Q: What does r2SCAN give for the lithium hafnium germanide LiHfGe [I4/mmm, #139]?
A: The volume is 17.3 Å³ per atom.

Task: estimate the r2SCAN result for κ-BHf9W4.
Answer: volume 19.3 Å³ per atom

Task: estimate the r2SCAN result for the lanthanum gallium selenide La2GaSe [Cmcm, #63].
Answer: volume 28.7 Å³ per atom

Q: What does r2SCAN give for the lanthanum silver antimonide La3Ag3Sb4 [I-43d, #220]?
A: The volume is 26.8 Å³ per atom.

Q: What does r2SCAN+rVV10 give for AsCuPdSe2 [Cmc21, #36]?
A: The volume is 19.4 Å³ per atom.

Task: estimate the r2SCANh result for Cu16In8GaAl7Se16S16 [P1].
Answer: volume 21.3 Å³ per atom

In the lab, GePd (Pnma) shows a volume of 15.75 Å³/atom (diffraction).
Task: estimate the LDA result for MnP-type GePd [Pnma, #62].
Answer: volume 15.4 Å³ per atom

Measurements on Bi2Se3 (R-3m) find a volume of 28.38 Å³/atom (diffraction).
Q: What does r2SCAN+rVV10 give for the bismuth selenide Bi2Se3 [C2/m, #12]?
A: The volume is 28.8 Å³ per atom.

Task: estimate the HSE06 result for the manganese indium vanadium oxide MnIn7V8O32 [P-1, #2].
Answer: volume 13.4 Å³ per atom

Experimentally, ZnPtF6 (R-3) has a volume of 12.37 Å³/atom (diffraction).
Task: estimate the r2SCAN+rVV10 result for the zinc platinum fluoride ZnPtF6 [R-3, #148].
Answer: volume 11.9 Å³ per atom

Q: What does r2SCAN+U give for In7SnV8O28 [C2]?
A: The volume is 13.4 Å³ per atom.

Task: estimate the r2SCAN result for CoAl15Sn8O32 [P1].
Answer: volume 14.1 Å³ per atom

Q: What does r2SCAN give for Ca3O12Si3Y2 [Pnma, #62]?
A: The volume is 12.7 Å³ per atom.

Q: What does r2SCAN+rVV10 give for the rubidium silver niobium telluride Rb2AgNbTe4 [Fddd, #70]?
A: The volume is 37.5 Å³ per atom.

Q: What does r2SCAN+rVV10 give for Al8Te12S3 [C2/c]?
A: The volume is 28.6 Å³ per atom.

In the lab, Ca3Al2O6 (Pm-3m) shows a volume of 13.43 Å³/atom (diffraction).
Q: What does r2SCAN give for the calcium aluminum oxide Ca3Al2O6 [P1, #1]?
A: The volume is 15.0 Å³ per atom.

Q: What does HSE06 give for LaO6RhTe [P-31c, #163]?
A: The volume is 13.6 Å³ per atom.

Q: What does vdW-DF3-opt2 give for GeSe3Si [C2/m, #12]?
A: The volume is 24.7 Å³ per atom.

Task: estimate the r2SCAN result for intermetallic Pd3Cd [I4/mmm, #139].
Answer: volume 15.9 Å³ per atom

Q: What does r2SCAN+rVV10 give for Ga2SeS2 [I41md]?
A: The volume is 24.3 Å³ per atom.

Q: What does PBEsol give for intermetallic CaTi2Rh3 [P4/mmm, #123]?
A: The volume is 16.2 Å³ per atom.

In experiments on Al2O4Zn (Fd-3m), the volume is 9.44 Å³/atom (diffraction).
Q: What does HSE06 give for Al2O4Zn spinel?
A: The volume is 9.4 Å³ per atom.

Task: estimate the HSE06+D3 result for Br48GaSb15 [Cm, #8].
Answer: volume 32.2 Å³ per atom

Q: What does r2SCAN give for Y2PdGe [P21/m]?
A: The volume is 23.0 Å³ per atom.